Calculated properties

At the PET-OMAD-S (machine-learned potential) level, tetragonal BaIrO₄Sr [I4mm] (+1.5% shear deformation between [100] and [001]) shows an energy relative to the unstrained cell of 0.470 meV/atom and a shear stress of 0.724 GPa. According to rev-vdW-DF2, tetragonal Co₃Fe₅Pt₂ [P4/mmm] (remark: doubtful: it includes the strain energy of another functional's geometry) has an energy of formation of -0.07 eV per atom. At the PBE0 level, rhombohedral S₄Se₃Zn₇ [R3m] (14% unlike-species pairs, R3m ordering) (remark: doubtful: it includes the strain energy of another functional's geometry) shows an energy relative to the R3m order with 29% unlike pairs of -0.150 meV/atom. According to PBE, scheelite-type CrO₄Y ((001)-plane biaxial strain: +1%) has a volume of 12.1 Å³ per atom. In the lab, unstrained CrO4Y (I41/amd) shows a volume of 13.17 Å³/atom (diffraction). At the PBE level, hexagonal BaSe₃Zr [P6₃/mmc] (in the unit cell of BaZrS₃) shows a mean distance to the nearest neighbour of 2.820 Å and a mean distance from the Se site to its 2 nearest neighbours of 2.658 Å. At the LAK level, monoclinic AlAs₄B₃ [C2/m] (remark: doubtful: it includes the strain energy of another functional's geometry) shows an energy of formation of 0.04 eV per atom. At the HSE06 level, tetragonal LaNaO₇Ta₂ [I4̄m2] shows a computed band gap of 3.82 eV. According to HSE03, monoclinic Cr₂F₅ [C2/c] (FM state) has a largest spin moment on one atom of 3.751 μB. In the lab, Cr2F5 (C2/c) shows an ordered moment of 3.59 μB (for Cr, the larger of two sites', assigned to Cr²⁺, at 2 K, by neutron diffraction, on a powder). At the PBEsol0 level, CuPt-type As₂GaIn shows a computed smallest direct gap of 0.685 eV. Experiment gives Ga0.5In0.5As (alloy, F-43m) a band gap of 0.75 eV. At the LDA level, tetragonal CNTiV [P4/mmm] (+2% uniaxial deformation along [001], cell otherwise fixed) (remark: doubtful) shows an energy relative to the unstrained cell of 7.427 meV/atom. At the PBE level, trigonal Al₅BIn₂N₈ [P3m1] shows a volume of 11.3 Å³ per atom. At the PBE level, ilmenite-type MgO₃Sn [R3̄] shows a hole mass (harmonic mean over directions) of 1.906 m_e. According to MACE-MPA-0 (machine-learned potential), orthorhombic InRbSe [Cmcm] has a lowest optical phonon at the zone centre (negative if imaginary) of -57.65 cm⁻¹. At the PBE+U level, rhombohedral Cr₂NaNbO₆ [R3] shows an energy of formation of -2.52 eV per atom. According to PBEsol, monoclinic As₂Ga₄PSb [Cm] has a lowest optical phonon at the zone centre (negative if imaginary) of 47.37 cm⁻¹. At the PBE level, an atomically thin sheet of MoSTe (uniaxial strain ε_xx = +1%, x ∥ shortest lattice vector) shows a mean electron mass of 0.68 electron masses. At the LDA level, ScGaO3 [R32] (remark: doubtful) shows a hole mass (harmonic mean over directions) of 1.363 m_e. According to PET-OMat-S (machine-learned potential), rhombohedral C₃Ge₄Si₇ [R3m] has a bulk modulus of 95 GPa. At the PBE+D3(BJ) level, trigonal S₅Se₃Sn₃Ti [P3m1] (uniaxial strain ∥ [11̄00]: +1.2%) (remark: doubtful: the cells may differ in a second way, such as a distortion that only some of them made, so their differences needn't come from the stated change) shows an energy relative to the unstrained cell of 0.956 meV/atom. According to GFN1-xTB (tight binding), tetragonal GeN₈Si₄Ti [I4̄] has a volume of 10.7 Å³ per atom. According to PBEsol, rhombohedral Li₈O₆Zr [R3̄] (remark: doubtful) has a mean electron mass of 1.81 electron masses. According to PET-MAD-S 1.6 (machine-learned potential), monoclinic C₅HfSi₄ [Cm] has an energy of formation of -0.24 eV per atom. According to PBEsol, low cristobalite (O₂Si) (at 8 GPa) has a static permittivity of 4.9. In experiments on O2Si (cristobalite, P41212) at ambient pressure, the static permittivity is 3.81 (ceramic, microwave frequency). At the HSE06 level, an atomically thin sheet of SSeSn (+1.2% equibiaxial in-plane strain) shows a computed band gap of 1.79 eV.